Computed values

In2TeSe (No. 8), sheet, 1 ML by PBE+D3(BJ) => calculated Eg (direct) 1.478 eV
HZO (1 0 0) surface (No. 59), film 3.6 angstroms in thickness by PBE => calculated Eg (direct) 3.756 eV
MnReS4 (manganese rhenium sulfide) (No. 2), sheet, 1 ML by vdW-DF-C09 => calculated Eg (direct) 1.036 eV
SnGeO4 (0 1 0) surface (No. 65), film 9.8 angstroms in thickness by HSE06@PBE => calculated Eg (direct) 2.528 eV
ε-InSe (P-6m2), sheet, 1 layer by HSE06@PBE => calculated Eg (direct) 2.374 eV; vs measured: InSe (P-6m2): optical gap = 1.9 eV (film, 2 layers, 300 K, photoluminescence)
wurtzite GaAs (P63mc), (11-20) surface, 4.0 Å film by HSE06@PBE => calculated Eg (direct) 2.411 eV; vs measured: bulk GaAs (zincblende, F-43m): band gap = 1.42 eV (298 K)
zinc monoarsenide (0 0 1) surface (No. 61), film 11.5 angstroms in thickness by HSE06@PBE => calculated Eg (direct) 1.272 eV
Mo2S3Se (Cm) by HSE06@PBE => calculated Eg (direct) 1.986 eV
LiNbO3-type magnesium metasilicate (11-20) surface, film 9.8 angstroms in thickness by PBE => calculated Eg (direct) 3.367 eV; vs measured: bulk MgSiO3 (enstatite, Pbca): band gap = 8.8 eV (300 K, normal-incidence specular reflectance)
CdHgSeTe (11-20) surface (No. 160), film 4.5 angstroms in thickness by rev-vdW-DF2 => calculated Eg (direct) 1.429 eV
TiO2 (Pnma), (010) surface, 5.7 Å film by HSE06 => calculated Eg (direct) 4.991 eV; vs measured: bulk TiO2 (anatase, I41/amd): smallest direct gap = 3.98 eV (experiment quoted from earlier work)
gamma-lithium aluminate (0 0 1) surface, film 7.8 angstroms in thickness by HSE06@PBE => calculated Eg (direct) 5.471 eV